DFT results

We ran DD-r2SCANH on NaB6C [Amm2] (+2% biaxial strain in the (001) plane) (remark: doubtful: the k-points may have missed a band edge, or a crossing of bands) and found that its calculated E_gap is 2.52 eV.
We ran DD-r2SCANH on Si2H7NS [Cc] (under biaxial strain of +1.5% in the (001) plane, other dimensions fixed) and found that its calculated E_gap is 5.25 eV.
We ran HSEsol on Y3Ru2Zn4 [C2/m] (+1% biaxial strain in the (001) plane) and found that its calculated E_gap is 0.00 eV.
We ran HSE06+D3 on Ga3Se2S [P3m1] (+1.5% biaxial strain parallel to (0001)) and found that its calculated E_gap is 1.58 eV.
When the Mn-Pd compound MnPd8 [I4/mmm] (moments aligned ferromagnetically) is calculated with HSE, the calculated E_gap is 0.00 eV.
We ran r²SCAN on ordered CaSe0.25Te0.75 [Cmmm] and found that its calculated E_gap is 1.94 eV.
When potassium tetratitanate (K2Ti4O9) [C2/m] (under uniaxial strain of +2.4% in the [010] direction, other dimensions fixed) is calculated with HSE, the calculated E_gap is 4.84 eV. As measured, unstrained K2Ti4O9 (C2/m) has a band gap of 3.54 eV (optical absorption edge).
When barium zinc oxide (Ba2ZnO3) [Immm] (-1% [100] uniaxial strain) is calculated with GLLB-SC, the calculated E_gap is 2.93 eV.
We ran r2SCAN+SOC on Zn4SnS3Se2 [Imm2] and found that its calculated E_gap is 0.92 eV.
We ran HSE06+D3 on OCl2 [I41/amd] and found that its calculated E_gap is 3.19 eV.
When the Pd-Fe-Pt compound Pd3FePt4 [P4/mmm] is calculated with GGA-PBEsol, the calculated E_gap is 0.00 eV.
We ran HSE on TaNb2Si6 [I212121] (I212121 order with 67% unlike pairs) and found that its calculated E_gap is 0.00 eV.
We ran HSE on CuNa5O2Te [P4/mmm] and found that its calculated E_gap is 2.65 eV.
When Mn3Pt2PdNi2 [Pmmm] is calculated with GGA-PBEsol, the calculated E_gap is 0.00 eV.
We ran r2SCAN-L on niobium tungsten vanadium sulfide (Nb2WVS8) [Pmm2] and found that its calculated E_gap is 0.00 eV.
When Fe3As2O8 [P-1] (-2% biaxial strain in the (001) plane) is calculated with HSE, the calculated E_gap is 2.42 eV.
We ran HSE on ThSi2-type yttrium disilicide and found that its calculated E_gap is 0.00 eV. As measured, YSi2 (phase not stated) has a band gap of 0 eV (metallic, no gap).
We ran r2SCAN-L on Ca5Ga2N4 [Cmce] and found that its calculated E_gap is 0.00 eV.
When NiPbC2O6 [R-3m] is calculated with M05-2X (remark: doubtful: the k-points may have missed a band edge, or a crossing of bands), the calculated E_gap is 7.57 eV.
When C8H10ClN3O [P-1] (under 0.5 GPa pressure) is calculated with HSE06+D3(BJ), the calculated E_gap is 3.71 eV.
We ran HSE on ilmenite nickel titanate [R-3] and found that its calculated E_gap is 4.02 eV.
We ran HSE on the Ba-Sr-Zn-Sn compound BaSrZn2Sn2 [P-3m1] and found that its calculated E_gap is 0.00 eV.
We ran HSE on cesium indium bismuth iodide (Cs2InBiI6) [Fm-3m] (+3% biaxial strain parallel to (111)) and found that its calculated E_gap is 1.16 eV.
When C14H14N4O6 [P-1] (at 1.5 GPa) is calculated with HSE06+D3(BJ), the calculated E_gap is 3.47 eV.
We ran GGA-PBEsol on chalcopyrite silver gallium selenide [I-42d] (shear strain of +1.5% between the [110] and [001] directions) and found that its calculated E_gap is 0.23 eV. As measured, unstrained AgGaSe2 (I-42d) has a band gap of 1.8 eV (powder, optical band gap).
We ran r2SCAN+D3(BJ) on C36H32O4 [P-1] (under 1 GPa pressure) and found that its calculated E_gap is 3.57 eV.
When SbPS2Se2 [P1] is calculated with evGW0@r2SCAN, the calculated E_gap is 1.91 eV.
When tetradymite (Bi2Te2S) [R-3m] (shear strain of +6.75% between the [1-100] and [0001] directions) is calculated with r2SCAN+D3(BJ), the calculated E_gap is 0.55 eV. In the lab, unstrained Bi2Te2S (R-3m) shows a band gap of 0.22 eV (polycrystal, from the Seebeck coefficient against temperature).
When MgY2Ni4Si3 [P-4m2] (+0.5% biaxial strain in the (110) plane) is calculated with r²SCAN, the calculated E_gap is 0.00 eV.
When indium gallium sulfide (InGaS3) [Cmc21] (-2.4% biaxial strain parallel to (010)) is calculated with HSE06+D3(BJ), the calculated E_gap is 3.13 eV. In experiments on unstrained InGaS3 (P61), the band gap is 2.73 eV (imaging spectroscopic ellipsometry).
We ran HSE on Sc4GeTe3 [Pm-3m] (+2% biaxial strain parallel to (001)) and found that its calculated E_gap is 0.00 eV.
When Rb4AuI2Cl [P-1] is calculated with GGA-PBEsol, the calculated E_gap is 3.22 eV.